cubic KNbO$_{3}$ (Pm$\bar{3}$m) | PET-MAD-S 1.6+D3(BJ) (machine-learned potential) | volume 12.7 Å^3/atom; vs lab value: KNbO3 (P4mm): volume = 12.98 Å³/atom (diffraction)
Ba4O2TeSe (Amm2) | r²SCAN | onset energy of strong light absorption (abs. coeff. 10/μm) 3.462 eV | optical reflectivity at a wavelength of 589 nm 16.40 % | n at 589 nm 2.361 | Im(ñ) at 589 nm 0.005 | n at 193 nm 1.675 | Im(ñ) at 193 nm 1.368
Pb3ZnSe3Te (Pm) | r²SCAN | effective mass of electrons 0.77 m₀
NaLiRu2S6 (C2) | HSE | computed smallest direct gap 1.339 eV
monoclinic C$_{8}$H$_{6}$S$_{2}$ (P2$_{1}$/c), +2.4% shear strain between [001] and [010] | CAM-B3LYP | computed bandgap energy 6.19 eV
BaPbBr (R-3m) | SevenNet-0+D3(BJ) (machine-learned potential) | minimum optical phonon frequency ω$_{min}$ at the Γ point (imaginary modes negative) 44.65 cm-1
Mg4Au3Sb (I4/mmm) | BEEF-vdW | formation energy per atom -0.43 eV per atom
tetragonal NaLaTi$_{2}$O$_{6}$ (P4/mmm) | r²SCAN (remark: doubtful) | effective mass of electrons 0.66 m₀
LuTaSe4 (P2/c), at 1 GPa | MS1 | computed smallest direct gap 0.699 eV
monoclinic MnFe$_{5}$CoGe (P2/m), +3% biaxial strain in the (100) plane | r²SCAN | computed bandgap energy 0.00 eV
trigonal BaNbP$_{2}$O$_{8}$ (P$\bar{3}$m1), +2.25% shear strain between [0001] and [1-100] | r²SCAN | strain energy 0.860 meV/atom | shearing stress 0.821 GPa
rhombohedral COS (R3m), at 2 GPa | HSE06+D3 | computed bandgap energy 5.77 eV
hexagonal PtAg$_{15}$ (P$\bar{6}$m2) | GGA-PBEsol (remark: without LO-TO splitting) | ω$_{max}$(Γ) 179 cm-1
monoclinic Ti$_{3}$Co$_{2}$PtSi$_{3}$ (Cm) | r²SCAN | shortest Pt–X distance (X in the first shell) 2.448 angstrom | longest Pt bond length in the first coordination shell 2.988 angstrom
pyrite-type SiN$_{2}$, +2.4% uniaxial strain along [001], other dimensions held | GFN1-xTB (tight binding) (remark: doubtful) | directional harmonic mean hole mass ⟨1/m$_{h}$*⟩⁻¹ 1.205 m₀
rhombohedral ordered CdHf$_{0.5}$Ti$_{0.5}$O$_{3}$ (R3), +1.5% uniaxial strain along [0001] | DSH | computed smallest direct gap 5.418 eV
hexagonal epsilon-NbN, at 1.5 GPa, started as P63/mmc | PBEsol+DMFT | largest lasting magnetic moment of any d shell in the paramagnetic regime 0.140 Bohr magnetons | largest equal-time local magnetic moment of any d shell 1.593 Bohr magnetons | quasiparticle mass enhancement factor m*/m$_{b}$ 1.128
triclinic C$_{12}$H$_{14}$MnN$_{4}$O$_{14}$ (P$\bar{1}$) | BEEF-vdW | net magnetic moment μ 0.11 μB per atom
3R graphite (C), +1.5% uniaxial strain along [11-20] | rev-vdW-DF2 | volume 8.9 Å^3/atom; vs lab value: unstrained C (R-3m): volume = 8.74 Å³/atom (diffraction)
cubic CuAg$_{7}$ (Fm$\bar{3}$m), -1% biaxial strain in the (100) plane | r²SCAN | crystal density 10.32 g cm⁻³ | mean nearest-neighbor separation 2.837 angstrom | shortest Ag–X distance (X in the first shell) 2.837 angstrom | longest Ag bond length in the first coordination shell 2.893 angstrom | strain perpendicular to the (100) plane 0.935 %
orthorhombic Na$_{2}$CdBr$_{4}$ (Cmmm) | LDA (remark: doubtful) | directional harmonic mean hole mass ⟨1/m$_{h}$*⟩⁻¹ 2.013 m₀
SrEu9Si6 (I4/m) | PBE+U | volume 30.5 Å^3/atom
monoclinic C$_{6}$H$_{9}$N$_{3}$S$_{2}$ (P2$_{1}$), +1.5% biaxial strain in the (001) plane | rVV10 | longest C bond length in the first coordination shell 1.694 angstrom | strain perpendicular to the (001) plane -0.235 %
monoclinic LuNiF$_{5}$ (C2/c) | WC | maximum spin magnetic moment on a single atom 1.706 Bohr magnetons
monoclinic PtPd$_{2}$NiGe$_{4}$ (Pm) | WC | volume 15.5 Å^3/atom
Hg4SSeTe2 (C2/m) | LAK | computed bandgap energy 0.00 eV
WTeO6 (P6/mmm), -1.2% biaxial strain in the (11-20) plane | GGA-PBEsol | volume 14.5 Å^3/atom
monoclinic In$_{5}$Te$_{6}$ (C2/m) | r²SCAN | compression modulus 40 GPa
tetragonal Dy$_{2}$RePt$_{3}$Si$_{4}$ (P$\bar{4}$m2) | MACE-MPA-0 (machine-learned potential) | compression modulus 162 GPa
tetragonal ordered In$_{0.8}$Ga$_{0.2}$P$_{0.8}$As$_{0.2}$ (I$\bar{4}$m2) | r²SCAN (remark: without LO-TO splitting) | ω$_{max}$(Γ) 342 cm-1
tetragonal B$_{2}$In$_{3}$N$_{4}$P (I$\bar{4}$m2) | GGA-PBEsol | volume 12.5 Å^3/atom
tetragonal Mg$_{4}$Bi$_{2}$O (I4/mmm) | r2SCAN+rVV10 (remark: doubtful: the gap is so narrow that the bands may be inverted) | directional harmonic mean hole mass ⟨1/m$_{h}$*⟩⁻¹ 0.275 m₀